Computed values

| Compound | Symmetry | System | Theory | Remark | Result | measured |
|---|---|---|---|---|---|---|
| Ti5NiBSi2 | Amm2 | biaxial ε∥ = +1%, (001) plane | WC | - | volume 13.7 Å³/atom | - |
| Bi2WO6 | Cmce | under uniaxial strain of -1% in the [001] direction | GGA-PBE | doubtful | mean electron mass 0.34 m_e | - |
| Zn2SSe | Cm | - | r²SCAN | - | energy of formation -0.90 eV/atom | - |
| hexagonal GaP | - | - | GW (G0W0 from PBEsol) | - | calculated band gap 1.99 eV | GaP (P63mc): band gap = 2.19 eV (nanostructure, film, 10 K, photoluminescence excitation) |
| GeSi5N8 | R-3m | +2.4% biaxial (0001) strain at constant perpendicular cell length | HSE06@PBE | - | calculated smallest direct gap 3.268 eV | - |
| Sr2ZrTiO6 | Amm2 | initial space group Amm2 | GGA-PBEsol | - | volume 13.1 Å³/atom | - |
| rock-salt InP | Fm-3m | - | GGA-PBEsol | - | volume 20.3 Å³/atom | InP (F-43m): volume = 25.03 Å³/atom (diffraction) |
| MoCoSi | P-62m | +1.5% uniaxial strain along [11-20], other dimensions held | r²SCAN | - | density of states within about 0.2 eV of the Fermi level 0.946 states/eV per atom | - |
| HfTaTe4 | - | sheet, +1% biaxial strain in its plane | GGA-PBE | - | density of states within about 0.2 eV of the Fermi level 0.501 states/eV per atom; energy relative to the unstrained cell 1.340 meV/atom; mean in-plane stress, positive in tension 0.651 N/m | - |
| Hf4SSe7 | P3m1 | - | rev-vdW-DF2 | - | lattice constant a 3.732 Å; lattice constant c 24.64 Å; density 7.257 g/cm³; mean distance to the nearest neighbour 2.657 Å; shortest distance from S to its first shell of neighbours 2.558 Å; longest distance from S to its first shell of neighbours 2.558 Å | - |
| Mg2PCl | R3m | - | PBE+D3(BJ) | without LO-TO splitting | top optical phonon 400 cm-1 | - |
| SnGeO2 | Cm | - | DFT-LDA | - | mean electron mass 0.33 m_e | - |
| Ba2SrSi6N2O12 | P3 | at 3 GPa | GGA-PBE | - | calculated band gap 4.86 eV | - |
| lead-tin yellow type I (Pb2SnO4) | P42/mbc | biaxial ε∥ = -2.4%, (100) plane | GGA-PBE | - | lattice constant c 6.325 Å; density 7.816 g/cm³; mean distance to the nearest neighbour 2.136 Å; shortest distance from Sn to its first shell of neighbours 2.088 Å; longest distance from Sn to its first shell of neighbours 2.119 Å; strain normal to the (100) plane 3.219 % | unstrained Pb2SnO4 (PbPb2O4 type, P42/mbc): a = 8.74, c = 6.31 Å |
| Cd3InPAs2 | P-6m2 | - | PET-OMat-S (machine-learned potential) | without LO-TO splitting | top optical phonon 302 cm-1 | - |
| SrZrO3 | Cmcm | -1.5% biaxial strain in the (001) plane | GGA-PBEsol | - | longest distance from Sr to its first shell of neighbours 3.022 Å; strain normal to the (001) plane 1.258 % | - |
| NaSbTe2 | P4/mmm | - | PBE+D3(BJ) | - | energy relative to the P3m1 structure -114.0 meV/atom | - |
| TaVO5 | P21/m | biaxial ε∥ = -1.2%, (001) plane | GGA-PBEsol | - | volume 12.7 Å³/atom | unstrained TaVO5 (Pnma): volume = 16.19 Å³/atom (diffraction) |
| Ta2O5 | Cm | under uniaxial strain of -1.6% in the [001] direction | GGA-PBE | - | mean electron mass 2.34 m_e | - |
| Cs2LiBiCl6 | Fm-3m | under 4 GPa pressure | GGA-PBE | - | volume 27.2 Å³/atom | - |
| HfO2 | P42/nmc | biaxial ε∥ = +1%, (001) plane | GGA-PBEsol | - | volume 11.0 Å³/atom | unstrained HfO2 (P21/c): volume = 11.53 Å³/atom (diffraction) |
| Li7TiO6 | R3 | - | SevenNet-0 (machine-learned potential) | - | elastic constant C44 47.61 GPa; Poisson's ratio (Hill average) 0.289; longitudinal speed of sound in a polycrystal 7.174 km/s; transverse speed of sound in a polycrystal 3.908 km/s; elastic Debye temperature 616.4 K | - |
| Ba3SnTi2O9 | Amm2 | - | r²SCAN | doubtful | hole mass (harmonic mean over directions) 1.222 m_e | - |
| MnS | P63/mmc | - | PET-OMat-S (machine-learned potential) | - | volume 15.1 Å³/atom | MnS (F-43m): volume = 21.95 Å³/atom (diffraction) |
| GeSiC2 | P3m1 | biaxial ε∥ = +3.6%, (11-20) plane | HSE | - | calculated band gap 2.74 eV | - |
| Ni4SiPd3 | Pm | - | PET-OMat-S (machine-learned potential) | - | volume 12.6 Å³/atom | - |
| VMoGe4 | Pmc21 | - | PET-OMat-S (machine-learned potential) | - | shear modulus (Hill average) 89.51 GPa; Young's modulus (Hill average) 221.0 GPa; Poisson's ratio (Hill average) 0.234; longitudinal speed of sound in a polycrystal 5.804 km/s; transverse speed of sound in a polycrystal 3.418 km/s; elastic Debye temperature 449.4 K | - |
| Sb2SeTe2 | R3m | under uniaxial strain of +1% in the [1-100] direction | PET-MAD-S 1.6+D3(BJ) (machine-learned potential) | - | volume 30.8 Å³/atom | unstrained Sb2SeTe2 (R-3m): volume = 30.32 Å³/atom (302 K, diffraction) |
| CuCo7 | P4/mmm | biaxial ε∥ = -0.5%, (001) plane | MACE-MPA-0 (machine-learned potential) | - | volume 11.0 Å³/atom | - |
| Ti2Te3S | - | nanosheet | GGA-PBE | - | density of states within about 0.2 eV of the Fermi level 0.632 states/eV per atom | - |
| Ba3Y2S6 | I4/mmm | - | GGA-PBE | - | calculated smallest direct gap 1.688 eV | - |
| BaSrTi2O6 | Pm | -0.8% biaxial strain in the (100) plane | GGA-PBEsol | doubtful | hole mass (harmonic mean over directions) 1.138 m_e | - |